{"compound": "ZnSnO2", "space_group": "I4mm", "method": "r2SCAN+D3(BJ)", "volume per atom [Å3/atom]": 15.7}
{"compound": "In3PAs2", "space_group": "P3m1", "method": "DFT-PBEsol", "volume per atom [Å3/atom]": 27.3}
{"compound": "tetragonal perovskite lead titanium oxide", "method": "PET-OMat-S+D3(BJ) (machine-learned potential)", "volume per atom [Å3/atom]": 12.9, "observed": "volume = 12.67 Å³/atom (158 K, diffraction)"}
{"compound": "KLiTa2O6", "space_group": "R3", "method": "MACE-MPA-0 (machine-learned potential)", "volume per atom [Å3/atom]": 12.9}